{"compound": "CsKSnCl₆", "space_group": "F4̄3m", "system": "-2.4% uniaxial strain along [001]", "method": "PBE", "computed lowest direct band-gap energy E_dir [eV]": 2.442}
{"compound": "ScInO₃", "space_group": "R3̄c", "method": "HSE06", "computed lowest direct band-gap energy E_dir [eV]": 3.530}
{"compound": "Li₂TaNbO₆", "space_group": "R3", "system": "-1.2% biaxial strain in the (0001) plane", "method": "PBE0@PBE", "computed lowest direct band-gap energy E_dir [eV]": 6.765}
{"compound": "Sr2HfZrO6", "space_group": "P4/mmm", "system": "at 6 GPa", "method": "PBE", "computed lowest direct band-gap energy E_dir [eV]": 3.725}
{"compound": "AlBNP", "space_group": "P6̄m2", "method": "PBE0", "computed lowest direct band-gap energy E_dir [eV]": 1.436}
{"compound": "GaAlPAs", "space_group": "P3m1", "method": "PBEsol", "computed lowest direct band-gap energy E_dir [eV]": 1.156}
{"compound": "thortveitite-type cadmium diarsenate", "space_group": "C2/m", "method": "rVV10", "computed lowest direct band-gap energy E_dir [eV]": 1.996}
{"compound": "MoWTe4", "space_group": "P-6m2", "method": "HSEsol", "computed lowest direct band-gap energy E_dir [eV]": 1.381}
{"compound": "boron nitride", "space_group": "P6₃/mmc", "experiment": "BN (hexagonal (layered), P63/mmc): smallest direct gap = 6.42 eV (film, 300 K, photocurrent excitation spectroscopy)", "method": "HSE03", "computed lowest direct band-gap energy E_dir [eV]": 4.690}
{"compound": "trimagnesium diphosphide", "space_group": "P3̄m1", "experiment": "Mg3P2 (Ia-3): band gap = 1.6 eV (approximate value)", "method": "GW (G₀W₀@LDA)", "computed lowest direct band-gap energy E_dir [eV]": 2.494}
{"compound": "YScInN3", "space_group": "I4mm", "system": "+1% biaxial strain in the (100) plane", "method": "HSE03", "computed lowest direct band-gap energy E_dir [eV]": 1.508}
{"compound": "Sb2TeSe", "space_group": "P3m1", "method": "HSE06@PBE", "remark": "doubtful: the step to a band edge, which was taken from another method's bands, may not hold here", "computed lowest direct band-gap energy E_dir [eV]": 0.162}